| Compound | Space group | Theory | Remark | Result | observed |
|---|---|---|---|---|---|
| Ba3Ag2In | Cmmm | r²SCAN | - | spectral width of the hyperbolic regime 0.00 eV; average interband ε₂ between 800 and 2500 nm 29 | - |
| VSb$_{3}$(PO$_{4}$)$_{4}$ | Pm | r2SCAN+U | - | E$_{f}$ -2.1 eV atom⁻¹ | - |
| Sr$_{2}$Ag$_{2}$Sn | P4/mbm | r²SCAN | - | L* (CIELAB colour) 78; CIE 1976 a* coordinate 5; b* (CIELAB color) 4; CIELAB chroma 7 | - |
| Y$_{3}$RhZn$_{2}$ | Cmmm | r²SCAN | - | unscreened intraband plasma energy 3.46 eV; unscreened plasma energy (minimum over polarisation directions) 3.31 eV; ħω of the lowest plasmon 12.54 eV; negative of the ratio of the real to the imaginary part of the permittivity at 633 nm 0.23; solar absorptivity of the opaque material 43 %; T$_{vis}$ of a 10 nm film 39 % | - |
| Sc$_{4}$SbSe$_{2}$ | Cmcm | r²SCAN | - | L* (CIELAB colour) 70; CIE 1976 a* coordinate -2; b* (CIELAB color) 14; CIELAB chroma 14 | - |
| DyCd | Pm$\bar{3}$m | r²SCAN | metallic, and in good metals electrons carry most of the heat | Wiedemann–Franz estimate of κ$_{e}$ at T = 300 K 20 W m-1 K-1; K/G 2.15; longitudinal sound velocity 3.39 km/s; shear wave velocity 1.82 km/s; Debye velocity 2.03 km/s; Debye temperature 205 K; minimal lattice thermal conductivity (k$_{min}$) 0.45 W m-1 K-1 | - |
| matlockite-type BaBrF | P4/nmm | GW (G₀W₀@r2SCAN) | - | computed band gap E$_{g}$ 7.7 eV | band gap = 8.3 eV (excitation spectrum threshold) |
| Tl$_{2}$Pd$_{3}$PtS$_{6}$ | P$\bar{3}$m1 | r²SCAN | - | nearest-neighbour bond length d(Pd–S) 2.36 Å; nearest-neighbour bond length d(Pt–S) 2.40 Å; nearest-neighbour bond length d(Tl–Pd) 3.10 Å | - |
| Sc$_{5}$Bi$_{2}$As$_{2}$ | Cmce | r²SCAN | - | nearest-neighbour bond length d(Sc–As) 2.74 Å; nearest-neighbour bond length d(Sc–Bi) 2.93 Å | - |
| Rb$_{3}$Ba$_{2}$PaO$_{6}$ | C2/m | r2SCAN shifted to the HSE06 gap | - | optical absorption edge at 1 μm⁻¹ (direct transitions only) 4.80 eV; computed onset–gap separation (E$_{onset}$ − E$_{gap}$) 0.26 eV; optical absorption edge at 10 μm⁻¹ (direct transitions only) 5.52 eV; direct-transition absorption coefficient α(589 nm) 0.00 per μm; ideal solar cell efficiency for a 0.5 μm thick absorber with direct absorption only 0.0 % | - |
| RbIrCl$_{6}$ | R$\bar{3}$m | r2SCAN+rVV10 | - | DOS effective mass m$_{d}$* of the conduction band 12 m₀; effective DOS N$_{c}$ (T = 300 K) 1.1e+21 cm⁻³; ΔE to next CB (same spin) 0.00 eV; hole effective mass 34 m₀; hole density-of-states effective mass 22 m₀; effective density of states in the valence band at 300 K 2.5e+21 cm⁻³ | - |
| FrH$_{2}$I | Pmmn | r2SCAN shifted to the HSE06 gap + SOC | - | n$_{a}$(589 nm) 1.74; refractive index n$_{b}$ at 589 nm 1.79; refractive index n$_{c}$ at 589 nm 1.76 | - |